crystal & space group & case & measured & theory & remark & result \\
\hline
tetragonal LaYSc₂O₆ & P4/mmm, #123 & - & - & SCAN & doubtful: it includes the strain energy of another functional's geometry & heat of formation -3.59 eV atom⁻¹ \\
triclinic C₁₈H₁₀F₆ & P1̄, #2 & at 6 GPa & C18H10F6 (P-1) at ambient pressure: volume = 10.45 Å³/atom (183 K, diffraction) & HSE06+D3 & - & average volume per atom 8.2 Å^3/atom \\
vacancy-ordered double perovskite Rb2PtCl6 & Fm-3m & +0.5% biaxial strain in the (001) plane & unstrained Rb2PtCl6 (cubic, Fm-3m): density = 3.94 g/cm³ (291 K) & r²SCAN & - & volumetric mass density 3.838 g/cm³; mean distance to the closest neighbouring atom 2.602 Å; minimum distance from Pt to its nearest neighbors 2.335 Å; maximum first-shell bond length around platinum 2.336 Å; perpendicular strain ε⊥ along the (001) normal -0.442 % \\
rhombohedral AgSn & R3̄m, #166 & - & - & GGA-PBEsol & - & heat of formation 0.02 eV atom⁻¹ \\
hexagonal Na₂Ga₂GeSn & P6̄m2, #187 & - & - & GGA-PBEsol & doubtful & N(E) within ~0.2 eV of EF 0.332 states/eV per atom \\
Au4Ga3Bi3 & P3m1 & - & - & GGA-PBEsol & - & average volume per atom 23.0 Å^3/atom \\
triclinic Zr₂CrWTa₄C₈ & P1̄, #2 & - & - & r²SCAN & - & a-axis length 5.495 Å; cell length b 6.336 Å; c-axis length 6.336 Å; volumetric mass density 11.40 g/cm³; mean distance to the closest neighbouring atom 2.192 Å; minimum distance from Ta to its nearest neighbors 2.156 Å \\
trigonal Hf₂SnS₂Se₄ & P3m1, #156 & - & - & rev-vdW-DF2 & - & average volume per atom 24.3 Å^3/atom \\
tetragonal Pd₆NiBi & P4/mmm, #123 & -2% uniaxial strain along [001] & - & HSE & - & net magnetization 0.28 μB per atom \\
tetragonal Sr₃CaS₄ & P4/mmm, #123 & - & - & r²SCAN & doubtful & electron effective mass 0.42 mₑ \\
monoclinic MgZrGa₆ & Cm, #8 & - & - & GGA-PBEsol & doubtful & ΔE vs. P4/mmm order -2.073 meV atom⁻¹ \\
tetragonal RbBe₄As₃ & P4/mmm, #123 & - & - & GGA-PBEsol & - & Debye temperature from elastic wave velocities 363.1 K \\
β-MoB & Cmcm, #63 & - & - & PBEsol+DMFT & - & largest long-lived d-shell local moment in the paramagnetic state 0.088 Bohr magnetons; largest equal-time local magnetic moment of any d shell 1.718 Bohr magnetons; QP mass enhancement 1.085 \\
tetragonal HfFeNiSi₂ & I4̄m2, #119 & - & - & RPA@r2SCAN & doubtful: it includes the strain energy of another functional's geometry & heat of formation -0.56 eV atom⁻¹ \\
tetragonal Fe₄IrAl₅ & P4/mmm, #123 & +1.6% biaxial strain in the (001) plane, other dimensions held & - & MGGAC & - & N(E) within ~0.2 eV of EF 0.662 states/eV per atom; spin polarisation near the Fermi level -55.67 %; largest local spin magnetic moment μ_spin 2.342 Bohr magnetons \\
trigonal YAgMo₂O₈ & P3̄m1, #164 & - & - & HSE06+BSE & - & EB of the lowest-lying direct exciton 1.854 eV; lowest dipole-allowed exciton energy 3.817 eV; refractive index at 589 nm including excitonic effects 1.973 \\
cubic Rb₂AgYF₆ & Fm3̄m, #225 & - & - & r²SCAN & - & average volume per atom 18.8 Å^3/atom \\
HfZrSn2S8 & C2/m & +2.4% biaxial strain in the (001) plane & - & r²SCAN & - & average volume per atom 24.6 Å^3/atom \\
orthorhombic Mn₅Rh & Cmmm, #65 & - & - & r²SCAN & - & volumetric mass density 7.355 g/cm³; mean distance to the closest neighbouring atom 2.686 Å; a-axis length 3.909 Å; cell length b 11.18 Å; c-axis length 3.900 Å; mean distance between the rhodium site and the 12 closest atoms 2.714 Å \\
rhombohedral Rb₃NbSeTe₃ & R3m, #160 & - & - & optB88-vdW & without LO-TO splitting & highest phonon wavenumber at q = 0 (without LO–TO splitting) 304 cm^-1 \\
Pb3ZrTi2O9 & Cmmm & at 6 GPa & - & r²SCAN & - & reciprocal of the direction-averaged inverse hole effective mass 0.479 mₑ \\
tetragonal Np₂Rh₂Zn & P4/mbm, #127 & - & - & HSE & - & net magnetization 1.58 μB per atom \\
tetragonal Cs₂SnCl₂At₂ & I4/mmm, #139 & - & - & HSE & - & heat of formation -1.53 eV atom⁻¹ \\
tetragonal Mg₃BN₃ & P4/mmm, #123 & +1.5% biaxial strain in the (100) plane & - & PET-MAD-S 1.6 (machine-learned potential) & without LO-TO splitting & highest phonon wavenumber at q = 0 (without LO–TO splitting) 1730 cm^-1 \\